DFT results

Compound  Space group  Functional  Result  experimental value
orthorhombic Fe2PtNi  Pmmm  revPBE  density of states within about 0.2 eV of the Fermi energy 0.598 states/eV per atom; avg. Fermi velocity vF 4.298 10⁵ m/s; degree of spin polarisation around EF -42.48 %; maximum local spin moment 2.731 μB  -
Rb2KAlF6  Fm-3m  PBEsol  E_form -3.18 eV per atom  -
orthorhombic Ag2CuAl  Pmm2  PBE+SOC  density of states within about 0.2 eV of the Fermi energy 0.315 states/eV per atom  -
zinc blende AlAs  -  PET-OMat-S (machine-learned potential)  cell volume per atom 23.6 Å³ per atom  volume = 22.67 Å³/atom (diffraction)